DFT results

1. HfN (space group P63/mmc): SevenNet-l3i5 (machine-learned potential) volume 11.7 Å³/atom; vs experiment: HfN (Fm-3m): volume 11.53 Å³/atom (diffraction)
2. Ge2Sb2Te5 (space group Cm): PET-OMAD-S (machine-learned potential) volume 29.8 Å³/atom
3. HfTiNb2O8 (space group C222): SevenNet-0 (machine-learned potential) formation energy -2.86 eV/atom
4. Al3NPAs (space group P3m1), Se_As defect (site 2 of 2), 1 in 8: HSE06 (remark: doubtful) net spin moment of the cell 0.000 μB, largest spin moment on one atom 0.000 μB
5. alpha-PtO2 (space group P6_3mc), sheet, 4 layers: HSE06@PBE calculated band gap 2.90 eV; vs experiment: PtO2 (P-3m1): band gap 1.8 eV (nanostructure, quoted from Jin et al.)
6. InAl5As6 (space group P1), neutral As vacancy (site 2 of 6), 24-atom cell, from the pure elements: PBE+D3 (remark: doubtful: it includes the strain energy of another functional's geometry) formation energy 2.50 eV
7. HfTiN2 (space group P4/mmm), (110) slab, 6.6 Å film: LDA work function 2.69 eV
8. NbWS2Se2 (space group P3m1), neutral W vacancy, 24-atom cell: MS2 density of states within about 0.4 eV of the Fermi level 0.639 states/eV per atom